Simulation summary

CdHoMnO₆Sc in R3, #146 by r2SCAN+U (remark: 4f moments left out; the magnetic order is undecided) → largest atomic magnetic moment 2.67 μ_B, magnetisation μ0M 0.29 T, energy of the lowest non-ferromagnetic order relative to the ferromagnetic state 0.0 meV per magnetic atom
BaNi2Fe2N4 in P-1 by r2SCAN → largest atomic magnetic moment 3.34 μ_B, magnetisation μ0M 0.27 T, absolute value of the spin polarization at EF 13 %, energy of the lowest non-ferromagnetic order relative to the ferromagnetic state -190 meV per magnetic atom
MnN₄NiTi₂ in Pc, #7 by r2SCAN → largest atomic magnetic moment 3.87 μ_B, magnetisation μ0M 0.00 T, energy of the lowest non-ferromagnetic order relative to the ferromagnetic state -86.5 meV per magnetic atom
CrN₂Ta in R3m, #160 by r2SCAN → largest atomic magnetic moment 2.28 μ_B, magnetisation μ0M 0.00 T, absolute value of the spin polarization at EF 0.00 %, energy of the lowest non-ferromagnetic order relative to the ferromagnetic state -75 meV per magnetic atom
Cr₂Ga₃Si in P4/mmm, #123 by r2SCAN → largest atomic magnetic moment 3.06 μ_B, magnetisation μ0M 0.00 T, absolute value of the spin polarization at EF 0.00 %, energy of the lowest non-ferromagnetic order relative to the ferromagnetic state -134 meV per magnetic atom
CFe₂GeLa in Cmcm, #63 by r2SCAN → largest atomic magnetic moment 2.32 μ_B, magnetisation μ0M 0.00 T, absolute value of the spin polarization at EF 0.00 %, energy of the lowest non-ferromagnetic order relative to the ferromagnetic state -187 meV per magnetic atom
Sc3Ge in Pnma by r2SCAN → largest atomic magnetic moment 0.35 μ_B, magnetisation μ0M 0.00 T, absolute value of the spin polarization at EF 0.00 %, energy of the lowest non-ferromagnetic order relative to the ferromagnetic state -4 meV per magnetic atom
Na3VH6 in P21/c by r2SCAN+rVV10 (remark: the magnetic order is undecided) → largest atomic magnetic moment 1.29 μ_B, magnetisation μ0M 0.20 T, energy of the lowest non-ferromagnetic order relative to the ferromagnetic state 1 meV per magnetic atom
Fe2TcO5 in P-3c1 by HSE06 → largest atomic magnetic moment 3.93 μ_B, magnetisation μ0M 0.00 T, energy of the lowest non-ferromagnetic order relative to the ferromagnetic state -219 meV per magnetic atom
BiFNiO₂ in P4mm, #99 by r2SCAN+rVV10 → largest atomic magnetic moment 1.59 μ_B, magnetisation μ0M 0.00 T, energy of the lowest non-ferromagnetic order relative to the ferromagnetic state -76 meV per magnetic atom
FeNi in Pmma, #51 by r2SCAN → largest atomic magnetic moment 3.02 μ_B, magnetisation μ0M 1.87 T, absolute value of the spin polarization at EF 47 %, energy of the lowest non-ferromagnetic order relative to the ferromagnetic state 75 meV per magnetic atom [measured: Fe0.5Ni0.5 (alloy, Fm-3m): ordered moment = 2.54 μB (single crystal, for Fe, 300 K, disordered, neutron scattering); FeNi (Fm-3m): saturation magnetisation = 1.6 T (nominal composition, typical value)]
As₈CoFe₇Li₈ in P4̄m2, #115 by r2SCAN (remark: the magnetic order is undecided) → largest atomic magnetic moment 2.86 μ_B, magnetisation μ0M 0.00 T, absolute value of the spin polarization at EF 0.00 %
O₇SSrTa in Cm, #8 by r2SCAN (remark: the magnetic order is undecided) → largest atomic magnetic moment 0.50 μ_B, magnetisation μ0M 0.05 T, energy of the lowest non-ferromagnetic order relative to the ferromagnetic state 0.0 meV per magnetic atom
Cu2WReO6 in R-3 by r2SCAN+U → largest atomic magnetic moment 1.21 μ_B, magnetisation μ0M 0.00 T, energy of the lowest non-ferromagnetic order relative to the ferromagnetic state -103 meV per magnetic atom
Fe₂GeNi₃O₁₁ in R3m, #160 by r2SCAN+U → largest atomic magnetic moment 3.81 μ_B, magnetisation μ0M 0.00 T, energy of the lowest non-ferromagnetic order relative to the ferromagnetic state -114.7 meV per magnetic atom
B8 FeO in P63/mmc by r2SCAN+rVV10 → largest atomic magnetic moment 3.43 μ_B, magnetisation μ0M 0.00 T, energy of the lowest non-ferromagnetic order relative to the ferromagnetic state -115 meV per magnetic atom [measured: FeO (Fm-3m): ordered moment = 4.03 μB (for Fe, for the composition Fe₀.₉₉O, at 8 K, by neutron diffraction, on a powder)]